First-principles data

Formula & Space group & Method & Remark & Result & experiment \\
\hline
DyThNi$_{4}$ & Pmmm, No. 47 & r2SCAN & 4f moments left out; the magnetic order is undecided & largest atomic moment 0.26 μB; magnetisation 0.00 T; size of the spin polarisation at Fermi level 0.00 %; lead of parallel spins over the best other order -2 meV per magnetic atom & - \\
NbNiAl & Amm2, No. 38 & r2SCAN & the magnetic order is undecided & largest atomic moment 0.45 μB; magnetisation 0.18 T; size of the spin polarisation at Fermi level 0.00 %; lead of parallel spins over the best other order 0.0 meV per magnetic atom & - \\
β-GdH$_{2}$ & - & r2SCAN & - & largest atomic moment 6.93 μB; magnetisation 0.00 T; size of the spin polarisation at Fermi level 0.00 %; lead of parallel spins over the best other order -16 meV per magnetic atom & - \\
Ti$_{4}$CrCuGe$_{5}$ & I222, No. 23 & r2SCAN & - & largest atomic moment 2.44 μB; magnetisation 0.00 T; size of the spin polarisation at Fermi level 0.00 %; lead of parallel spins over the best other order -52 meV per magnetic atom & - \\
Ba$_{3}$SnN & P6$_{3}$/mmc, No. 194 & r²SCAN+rVV10 & - & largest atomic moment 0.38 μB; magnetisation 0.06 T; size of the spin polarisation at Fermi level 48 %; lead of parallel spins over the best other order 8 meV per magnetic atom & - \\
Mn$_{4}$N$_{3}$ & P4/mmm, No. 123 & r2SCAN & - & largest atomic moment 3.38 μB; magnetisation 0.09 T; size of the spin polarisation at Fermi level 26 %; lead of parallel spins over the best other order -211 meV per magnetic atom & - \\
Li$_{2}$Ni$_{3}$F$_{8}$ & C2/m, No. 12 & r²SCAN+U & the magnetic order is undecided & largest atomic moment 1.75 μB; magnetisation 0.48 T; lead of parallel spins over the best other order 0.0 meV per magnetic atom & - \\
Ba$_{2}$LaReO$_{6}$ & Fm$\bar{3}$m, No. 225 & r2SCAN & the magnetic order is undecided & largest atomic moment 0.90 μB; magnetisation 0.15 T; size of the spin polarisation at Fermi level 100 %; lead of parallel spins over the best other order 4 meV per magnetic atom & - \\
Mn$_{2}$Al$_{13}$ & P$\bar{1}$, No. 2 & r2SCAN & - & largest atomic moment 2.23 μB; magnetisation 0.00 T; size of the spin polarisation at Fermi level 0.00 %; lead of parallel spins over the best other order -57 meV per magnetic atom & - \\
GdAlO3 perovskite & Pnma & r2SCAN & - & largest atomic moment 6.86 μB; magnetisation 0.00 T; lead of parallel spins over the best other order -2 meV per magnetic atom & ordered moment = 6.1 μB (for Gd, below 0.83 of the Néel temperature, neutron diffraction) \\
CaV2(PO4)2 & C2/c & r²SCAN+U & - & largest atomic moment 2.25 μB; magnetisation 0.00 T; lead of parallel spins over the best other order -29 meV per magnetic atom & - \\
BaTcO$_{3}$ & Pm$\bar{3}$m, No. 221 & r2SCAN & - & largest atomic moment 1.49 μB; magnetisation 0.00 T; lead of parallel spins over the best other order -413 meV per magnetic atom & - \\
Mn5Ge & Cmmm & r2SCAN & the magnetic order is undecided & largest atomic moment 3.72 μB; magnetisation 0.33 T; size of the spin polarisation at Fermi level 2 % & - \\
Mg$_{2}$FePtO$_{6}$ & R3, No. 146 & HSE06 & - & largest atomic moment 3.39 μB; magnetisation 0.00 T; lead of parallel spins over the best other order -1 meV per magnetic atom & - \\
NiVF$_{6}$ & R$\bar{3}$, No. 148 & r²SCAN+U & - & largest atomic moment 1.75 μB; magnetisation 0.00 T; lead of parallel spins over the best other order -8 meV per magnetic atom & - \\
Li2CrF6 & P21/c & r²SCAN+U & the magnetic order is undecided & largest atomic moment 1.64 μB; magnetisation 0.254 T; lead of parallel spins over the best other order 1 meV per magnetic atom & - \\
Zr$_{2}$MoO$_{6}$ & P$\bar{1}$, No. 2 & r²SCAN+U & the magnetic order is undecided & largest atomic moment 1.15 μB; magnetisation 0.23 T; lead of parallel spins over the best other order 0.0 meV per magnetic atom & - \\
L12 Ni$_{3}$Al & - & revTPSS & - & largest atomic moment 0.30 μB; magnetisation 0.22 T; size of the spin polarisation at Fermi level 63 %; lead of parallel spins over the best other order 12 meV per magnetic atom & ordered moment = 0.075 μB (cubic Cu3Au type (L1_2), for Ni, magnetisation), saturation moment per atom = 0.0563 μB (magnetization measurement) \\
Mn$_{2}$FeGa$_{3}$ & C2/m, No. 12 & r2SCAN & - & largest atomic moment 3.42 μB; magnetisation 0.00 T; size of the spin polarisation at Fermi level 0.00 %; lead of parallel spins over the best other order -57 meV per magnetic atom & - \\
Mn$_{2}$VO$_{3}$(PO$_{4}$) & Cm, No. 8 & r²SCAN+U & - & largest atomic moment 4.13 μB; magnetisation 0.88 T; lead of parallel spins over the best other order 2 meV per magnetic atom & - \\
BaNdEuNbO$_{6}$ & P$\bar{1}$, No. 2 & r2SCAN & 4f moments left out & largest atomic moment 6.66 μB; magnetisation 0.00 T; lead of parallel spins over the best other order -1 meV per magnetic atom & - \\
double perovskite Sr$_{2}$LuRuO$_{6}$ & - & HSE06 & - & largest atomic moment 1.66 μB; magnetisation 0.00 T; lead of parallel spins over the best other order -25 meV per magnetic atom & ordered moment = 2.1 μB (powder, for Ru, neutron diffraction) \\
Er$_{3}$Fe$_{2}$Si$_{3}$ & Cmcm, No. 63 & r2SCAN & 4f moments left out & largest atomic moment 2.23 μB; magnetisation 0.00 T; size of the spin polarisation at Fermi level 0.00 %; lead of parallel spins over the best other order -62 meV per magnetic atom & - \\
K$_{3}$FeAs$_{2}$O$_{6}$ & P$\bar{3}$m1, No. 164 & HSE06 & the magnetic order is undecided & largest atomic moment 4.09 μB; magnetisation 0.00 T; lead of parallel spins over the best other order 0.0 meV per magnetic atom & - \\
LaCo$_{2}$Ge$_{2}$ & I4/mmm, No. 139 & r2SCAN & - & largest atomic moment 1.15 μB; magnetisation 0.00 T; size of the spin polarisation at Fermi level 0.00 %; lead of parallel spins over the best other order -25 meV per magnetic atom & - \\
VFeSb & P6$_{3}$/mmc, No. 194 & OFR2 & - & largest atomic moment 1.45 μB; magnetisation 0.00 T; size of the spin polarisation at Fermi level 0.00 %; lead of parallel spins over the best other order -14 meV per magnetic atom & - \\
Ti$_{2}$V$_{2}$O$_{7}$ & P$\bar{1}$, No. 2 & r²SCAN+U & - & largest atomic moment 1.46 μB; magnetisation 0.00 T; lead of parallel spins over the best other order -34 meV per magnetic atom & - \\
CoOF & P2$_{1}$, No. 4 & r²SCAN+U & - & largest atomic moment 2.86 μB; magnetisation 0.00 T & - \\
Mg$_{2}$Cr$_{3}$TiS$_{8}$ & R$\bar{3}$m, No. 166 & r2SCAN & - & largest atomic moment 2.83 μB; magnetisation 0.43 T; lead of parallel spins over the best other order 9 meV per magnetic atom & - \\
FePt$_{2}$ & I4$_{1}$/amd, No. 141 & r2SCAN & - & largest atomic moment 3.41 μB; magnetisation 1.08 T; size of the spin polarisation at Fermi level 32 %; lead of parallel spins over the best other order 12 meV per magnetic atom & - \\
Mg$_{2}$RuO$_{4}$ & P4$_{1}$22, No. 91 & r2SCAN & the magnetic order is undecided & largest atomic moment 1.23 μB; magnetisation 0.31 T; lead of parallel spins over the best other order -3 meV per magnetic atom & - \\
Fe2Ni5Al & P4/mmm & r2SCAN & - & largest atomic moment 3.04 μB; magnetisation 1.07 T; size of the spin polarisation at Fermi level 53 %; lead of parallel spins over the best other order 18 meV per magnetic atom & - \\